Computed values

compound  space group  case  method  remark  result  lab value
PbB4O7  Pmn2_1  -  PBE0  -  calculated lowest direct bandgap 7.02 eV  -
alpha-Na2MoO4  -  -  LDA  -  static dielectric constant κ 6  static permittivity 4.1 (ceramic, microwave, 13.394 GHz)
Cu2ZnSiS4  Pmn21  -  BLYP  -  unit-cell edge length a 7.529 Å; cell parameter along the b axis 6.610 Å; lattice constant c 6.280 Å  a = 7.437, b = 6.4, c = 6.139 Å (single crystal, 296 K, single-crystal X-ray diffraction, on the paper's own axes)
cubic EuTiO3  -  -  r2SCAN  -  unit-cell edge length a 3.898 Å  a = 3.897 Å (perovskite, cubic or pseudocubic cell)
Mn2ZnAs2  P-3m1  r2SCAN-optimized structure  LC-ωPBE  -  calculated band gap Eg 5.1 eV  -
Ba2SmInTe5  Cmc21  on the r2SCAN+rVV10 structure  HSE06  4f levels left out  calculated band gap Eg 1.4 eV  -
K2Mo2O7  P-1  -  PBE  -  high-frequency relative permittivity 3.13  -
orthorhombic BaI2  Pnma  -  r2SCAN  -  calculated band gap Eg 3.9 eV  -
HgIn2Te4  I-42m  using the r2SCAN-rVV10 relaxed structure  HSE06  -  calculated lowest direct bandgap 1.20 eV  band gap 0.9 eV (defect stannite, single crystal, 300 K, direct, E perpendicular to c, electroreflectance)
rock-salt BaSe  -  -  r²SCAN+D3  -  high-frequency relative permittivity 4.79  electronic permittivity 4.9 (rock-salt)
anatase TiO2  -  -  PBE0  the highest polar mode's  zone-center TO phonon frequency 425 cm⁻¹  -
orthorhombic I  -  -  revPBE  it relaxed far from the starting structure  unit-cell edge length a 12.596 Å; cell parameter along the b axis 4.911 Å; lattice constant c 9.904 Å  a = 7.265, c = 9.791 Å (on the paper's own axes)
hcp Zn  P63/mmc  -  LDA  -  V/N 13 A^3/atom  volume 15.21 Å³/atom (diffraction)
KInSe2  C2/c  -  r²SCAN+D3  -  V/N 31 A^3/atom  volume 31.17 Å³/atom (diffraction)
K2SiO3  P21/c  -  r²SCAN+D4  -  V/N 17 A^3/atom  volume 16.80 Å³/atom (diffraction)
Ru2Ge3  P-4c2  -  LDA  -  V/N 15 A^3/atom  volume 14.76 Å³/atom (diffraction)
7M weberite Ca2Ta2O7  -  -  HSE06+D3  -  unit-cell edge length a 12.627 Å; cell parameter along the b axis 7.325 Å; lattice constant c 42.120 Å; ∠(a, c) 95.68 deg  -
trippkeite CuAs2O4  -  -  LDA  in its own antiferromagnetic order  magnetic moment 0.0 μ_B/atom  net moment 0.15 μB/atom (at 1.85 K, by SQUID magnetometry, on randomly oriented crystals)
ErCl3  C2/m  -  optB86b-vdW  -  V/N 29 A^3/atom  -
CrB-type ScSi  -  -  rVV10  -  unit-cell edge length a 4.000 Å; cell parameter along the b axis 9.907 Å; lattice constant c 3.674 Å  a = 3.988, b = 9.882, c = 3.659 Å (powder, experimental cell quoted from ICSD 42946, on the paper's own axes)
inverse spinel MgFe2O4  Imma  -  r²SCAN+D4  without LO-TO splitting  maximum zone-center phonon frequency (no LO-TO splitting) 685 cm⁻¹  -
CdCl2-type MnCl2  -  -  PBE  -  m_spin(Mn) 4.36 Bohr magnetons  -
A-type La2O3  -  -  optB86b-vdW  -  V/N 16 A^3/atom  La2O3 (Ia-3): volume 18.62 Å³/atom (diffraction)
monoclinic WO2  P21/c  -  PBEsol  -  m_spin(W) 0.00 Bohr magnetons  -
B2 TlBr  -  -  PBEsol  of the electrons alone, at long wavelengths  refr. index 2.58; Δn 0.000  refractive index 2.384 (CsCl type, at 650 nm)
Heusler Mn2VGa  -  -  revPBE  -  heat of formation -0.2 eV atom⁻¹  -
BaPd(IO3)4  P1  -  BLYP  -  heat of formation -0.6 eV atom⁻¹  -
YbTe  Fm-3m  -  OFR2  without LO-TO splitting  maximum zone-center phonon frequency (no LO-TO splitting) 125 cm⁻¹  zone-centre TO phonon 98 cm⁻¹ (IR)
LaCuOS  P4/nmm  -  revPBE  -  V/N 18 A^3/atom  volume 17.00 Å³/atom (diffraction)
K2WO4  C2/m  -  r²SCAN+D4  -  calculated lowest direct bandgap 5.47 eV  -
melilite-type Ca2MgSi2O7  -  -  vdW-DF-cx  -  heat of formation -3.1 eV atom⁻¹  formation enthalpy -3877.2 kJ/mol (akermanite, 298 K)
wulfenite (PbMoO4)  I4_1/a  -  AM05  -  calculated band gap Eg 2.7 eV  -